Pb3SnSeTe3 (space group R3m) by r²SCAN -> cell volume per atom 32.9 Å³ per atom
Ga5P2As3 (space group No. 119) by r²SCAN -> cell volume per atom 21.7 Å³ per atom
Rb2SCl4 (space group No. 139) by r²SCAN -> cell volume per atom 32.6 Å³ per atom
Al5RhNi2 (space group No. 3) by GGA-PBEsol -> cell volume per atom 13.3 Å³ per atom
C2N2Te2 (space group P212121), at 1 GPa by rev-vdW-DF2 -> cell volume per atom 21.8 Å³ per atom
Ni2Co2RuSi10 (space group No. 160), (0001) in-plane biaxial strain of -1.2% by GGA-PBEsol -> cell volume per atom 12.9 Å³ per atom
SnCd2Cu4SiS2Se6 (space group No. 8) by GGA-PBEsol -> cell volume per atom 22.2 Å³ per atom
C4H10N2O4 (space group No. 19), (001) in-plane biaxial strain of -0.5% by r2SCAN+D3(BJ) -> cell volume per atom 7.7 Å³ per atom [experiment: unstrained C4H10N2O4 (P212121): volume 8.11 Å³/atom (diffraction)]
OsAc2KSe6 (space group No. 225) by r²SCAN -> cell volume per atom 28.2 Å³ per atom
TlCuSe (space group P63/mmc) by LDA -> cell volume per atom 21.7 Å³ per atom
CdPbSSe (space group No. 8) by GGA-PBEsol -> cell volume per atom 23.8 Å³ per atom
CsMoTeO6 (space group P312) by SOGGA -> cell volume per atom 17.9 Å³ per atom